Formula, Space group, System, Functional, Remark, Result, expt.
Mn1 S4 Sc2, #227, +1.6% uniaxial strain parallel to [001], GGA-PBE, -, mass per unit volume 3.031 g/cc; ⟨dNN⟩ 2.461 angstrom; minimum distance from Sc to its nearest neighbors 2.587 angstrom; first-shell Sc bond distance (max.) 2.602 angstrom; avg. transverse strain εT -0.585 %, "unstrained Mn1 S4 Sc2 (spinel, Fd-3m): density = 3.03 g/cm³"
Ga1 Se1, -, "freestanding sheet, +1% uniaxial strain along the shortest lattice vector", PBE+D3, -, elastic strain energy 0.547 meV per atom; uniaxial membrane stress (negative in compression) 0.559 N/m, -
Nb1 S5 Se1 W2, -, "freestanding sheet, -3% uniaxial strain along the shortest lattice vector", GGA-PBE, -, in-plane transverse strain 0.667 %, -
Fe1 Zr2, #140, sheared by +3.38% between the [001] and [110] axes, PET-OMat-S (machine-learned potential), -, elastic strain energy 1.202 meV per atom; shear stress 0.590 GPa, -
SiGeC14, Imm2, -0.75% biaxial strain in the (100) plane, GGA-PBE, -, V/N 7 Å3/atom, -
Cr3FeO6, R3, -1% biaxial strain in the (0001) plane, GGA-PBEsol, -, theoretical band-gap energy 0.4 eV, -
Ge1 Mg2 N4 Sn1, #7, -1% biaxial strain parallel to (001), HSE06@PBE, -, theoretical band-gap energy 2.9 eV, -
Be, #194, "+1.6% (0001) biaxial strain, out-of-plane dimension fixed", GGA-PBE, -, "mean density of states in a window of roughly ±0.2 eV centred on EF 0.060 states/eV per atom; elastic strain energy 4.744 meV per atom; average in-plane normal stress (+ tensile, − compressive) 5.839 GPa", -
Co2 Ge1 Ni2 Si3, #6, at the lattice parameters of Pt2Ni2GeSi3, LDA, -, mean density of states in a window of roughly ±0.2 eV centred on EF 0.427 states/eV per atom, -
glaserite-type Na3FeP2O8, -, -, PBE+U, -, lattice parameter a 9.201 angstrom; b lattice parameter 5.084 angstrom; lattice parameter c 14.07 angstrom; lattice parameter β (conventional cell) 92.00 deg, "a = 9.071, b = 5.032, c = 13.868 Å (monoclinic, powder, 300 K, diffraction, on the paper's own axes)"
Al1 In1 N3 Y1, #12, -, r²SCAN, -, theoretical band-gap energy 2.1 eV, -
rock-salt RbBr, #225, -, GGA-PBEsol, -, total (electronic + ionic) dielectric constant 5, static permittivity = 5 (at 2 MHz)
tetragonal PbTiO3, #99, +2.4% biaxial strain parallel to (100), GGA-PBEsol, -, theoretical band-gap energy 1.7 eV, -
Al4 Ga1 P5, #119, -, GGA-PBE, -, lattice parameter a 3.896 angstrom; lattice parameter c 27.49 angstrom; mass per unit volume 2.646 g/cc; ⟨dNN⟩ 2.383 angstrom; minimum distance from Al to its nearest neighbors 2.380 angstrom; first-shell Al bond distance (max.) 2.384 angstrom, -
Hf2 Mg4 N8 Si1 Sn1, #1, -, SevenNet-0+D3(BJ) (machine-learned potential), without LO-TO splitting, top zone-centre optical mode 791 cm^-1, -
Ag2 Cl1 I1, #166, -, PBEsol+D3(BJ), doubtful: it includes the strain energy of another functional's geometry, enthalpy of formation -0.3 eV atom⁻¹, -
Co4Ag, C2, -, EAM (force field), -, lowest optical-branch frequency at the BZ center (negative for an imaginary mode) 60.99 cm^-1, -
N3 Ti2 Zr1, #164, at the lattice parameters of ZrV2N3, optB88-vdW, -, mean density of states in a window of roughly ±0.2 eV centred on EF 0.354 states/eV per atom, -
L12 Ni3Fe, -, -, PW91, doubtful, mean Fermi speed 3.274 10⁵ m/s, -
Nb1 O4 W1, #65, -, r²SCAN, -, mean density of states in a window of roughly ±0.2 eV centred on EF 0.499 states/eV per atom, -
In6P3As2Sb, P3m1, -1.5% biaxial strain in the (0001) plane, GFN1-xTB (tight binding), -, "elastic strain energy 3.725 meV per atom; average in-plane normal stress (+ tensile, − compressive) -1.432 GPa", -
WO2, P21/c, -, GGA-PBEsol, -, enthalpy of formation -1.7 eV atom⁻¹, formation enthalpy = -570 kJ/mol (298 K)
Fe2 Mn1 Pt9, #123, -, MACE-MPA-0 (machine-learned potential), -, Hill-averaged shear modulus GH 93.95 GPa; polycrystalline Young's modulus (Hill) 249.4 GPa; C11 335.2 GPa; C12 193.8 GPa; C13 193.5 GPa; C33 331.6 GPa, -
Ge1 Se2 Sn1, -, "freestanding sheet, -1% uniaxial strain along the shortest lattice vector", LDA, -, elastic strain energy 0.433 meV per atom; uniaxial membrane stress (negative in compression) -0.323 N/m, -
YHf2Ta, Pmm2, -, optB88-vdW, -, mean density of states in a window of roughly ±0.2 eV centred on EF 0.991 states/eV per atom; mean Fermi speed 2.733 10⁵ m/s, -
ZrGeTe4, Cmc21, -3.6% uniaxial strain along [001], r2SCAN+D3(BJ), -, lattice parameter a 4.019 angstrom; b lattice parameter 16.48 angstrom; lattice parameter c 10.66 angstrom; mass per unit volume 6.346 g/cc; ⟨dNN⟩ 2.720 angstrom; minimum distance from Ge to its nearest neighbors 2.656 angstrom, "ZrGeTe4 (orthorhombic layered, Cmc21): a = 3.986, b = 15.95, c = 11.021 Å (single crystal XRD, on the paper's own axes)"
Mg6 Se1 Te5, #8, -, r²SCAN, doubtful: it includes the strain energy of another functional's geometry, enthalpy of formation -1.1 eV atom⁻¹, -
In4 La3 Li1, #107, -, SevenNet-0 (machine-learned potential), -, bulk modulus B0 42 GPa, -
Hf1 S4 W1, #164, at the lattice parameters of WMoS4, r²SCAN, -, mean density of states in a window of roughly ±0.4 eV centred on EF 0.110 states/eV per atom, -
Fe6CoPt, P4/mmm, +3% biaxial strain in the (001) plane, GGA-PBEsol, -, relative change in the (001) interplanar spacing -3.675 %, -
Ge2 Se1 Sn1 Te2, #164, -, PET-OMat-S (machine-learned potential), -, bulk modulus B0 46 GPa, -
O2 Sn1, #154, -, HSE06, -, theoretical smallest direct gap 3.130 eV, "O2 Sn1 (rutile, P42/mnm): band gap = 3.7 eV"